HSE06 hybrid DFT gives rhombohedral ordered Al₀.₅Ga₀.₅ (space group R3̄m, #166) (same cell size and shape as MgGa) a theoretical bandgap energy of 0.00 eV.

As measured, Si0.5Ge0.5 (alloy, amorphous) has an optical gap of 1.45 eV (film, hydrogenated a-Si,Ge:H, about 50 at.% Ge, glow discharge, Tauc plot). HSEsol gives SiGe (space group P4322) (-1.2% uniaxial strain along [001]) a theoretical bandgap energy of 0.75 eV.

GGA-PBEsol gives orthorhombic CdPbGeO₄ (space group Pmc2₁, #26) (+0.8% (100) biaxial strain) a theoretical bandgap energy of 0.00 eV.

HSE06 hybrid DFT gives LT-ZrMo₂O₈ (+0.8% (001) biaxial strain) a theoretical bandgap energy of 4.67 eV.

HSE12s gives Sn3S2Se4 (space group P-3m1) a theoretical bandgap energy of 1.26 eV.

evGW@r2SCAN gives monoclinic CaSbO₂Cl (space group P2₁/m, #11) (ε_biax = +2% in the (001) plane, all other strains zero) a theoretical bandgap energy of 5.68 eV.

DD-RSH-CAM predicts that trigonal Na₂TeI₆ (space group P3̄1m, #162) has a theoretical bandgap energy of 3.29 eV.

AK13 predicts that tetragonal ordered NaRbS₀.₅Se₀.₅ (space group P4mm, #99) has a theoretical bandgap energy of 5.42 eV.

HISS gives Sn6SiO8 (space group F-43m) a theoretical bandgap energy of 2.49 eV.

HSE06 hybrid DFT gives triclinic ordered InTe₀.₅S₂.₅ (space group P1, #1) a theoretical bandgap energy of 2.67 eV.

optB86b-vdW predicts that tetragonal Pb₄CdS₃Se₂ (space group I4mm, #107) (remark: doubtful: the gap is so narrow that the bands may be crossed or inverted) has a theoretical bandgap energy of 0.09 eV.

In the lab, unstrained La2O3 (P-3m1) shows a band gap of 5.4 eV (single crystal, optical absorption edge). GGA-PBEsol predicts that hexagonal La2O3 (space group P-3m1) (+2% uniaxial strain along [1-100], other dimensions held) has a theoretical bandgap energy of 3.71 eV.